{"formula": "trigonal Bi2Ge2Te5", "xc": "r2SCAN+D4", "bulk modulus B [GPa]": 31}
{"formula": "Cu2ZnSiS4", "sg": "Pmn21", "xc": "r2SCANh", "calculated energy band gap [eV]": 2.53, "experiment": "band gap = 3.25 eV (orthorhombic, wurtzite-derived)"}
{"formula": "chromium monosilicide (CrSi)", "sg": "#198", "xc": "DFT (r2SCAN)", "volume [Å^3/atom]": 12.3, "experiment": "volume = 12.33 Å³/atom (diffraction)"}
{"formula": "spinel ZnGa2O4", "sg": "Fd-3m", "xc": "r2SCAN for the defects, against the other code's G0W0 band edges", "n-type dopability limit E_C − E_F (E_C from one-shot GW) [eV]": -0.41}
{"formula": "half-Heusler LiZnAs", "sg": "F-43m", "xc": "DFT (r2SCAN)", "ΔE_f [eV/atom]": -0.63}
{"formula": "FeIrO4", "sg": "#109", "xc": "r2SCANh", "calculated minimum direct band gap [eV]": 1.01, "crystal density [g/cc]": 8.27, "formation energy with respect to competing phases [meV atom⁻¹]": 24}
{"formula": "Pd4Au", "sg": "I4/m", "xc": "DFT (r2SCAN)", "current spin polarization (I_maj − I_min)/(I_maj + I_min) [%]": 19, "min. plasma freq. over all directions [eV]": 5.07, "largest principal plasma frequency [eV]": 5.17, "ρλ product [10⁻¹⁶ Ω m²]": 9.6, "product of bulk resistivity and mean free path along the most favourable axis [10⁻¹⁶ Ω m²]": 9.1, "ρ × λ (worst-case axis) [10⁻¹⁶ Ω m²]": 9.8}
{"formula": "NaPd2In4", "sg": "#123", "xc": "DFT (r2SCAN)", "ΔE_f [eV/atom]": -0.40}
{"formula": "Fe2CoAl", "sg": "#129", "xc": "DFT (r2SCAN)", "crystal density [g/cc]": 6.98, "formation energy with respect to competing phases [meV atom⁻¹]": 32, "cohesive energy of the solid [eV/atom]": 4.67, "N(E_F) [per eV per atom]": 0.44}
{"formula": "InP3O9", "sg": "Cc", "xc": "r2SCAN, of the electrons alone, at long wavelengths", "Δn": 0.021, "refr. index": 1.597}
{"formula": "Hf3ON", "sg": "#161", "xc": "DFT (r2SCAN)", "G [GPa]": 127, "Young modulus [GPa]": 318}
{"formula": "BaW2O6", "sg": "#63", "xc": "DFT (r2SCAN)", "crystal density [g/cc]": 7.89, "formation energy with respect to competing phases [meV atom⁻¹]": 42, "cohesive energy of the solid [eV/atom]": 6.47, "N(E_F) [per eV per atom]": 0.28}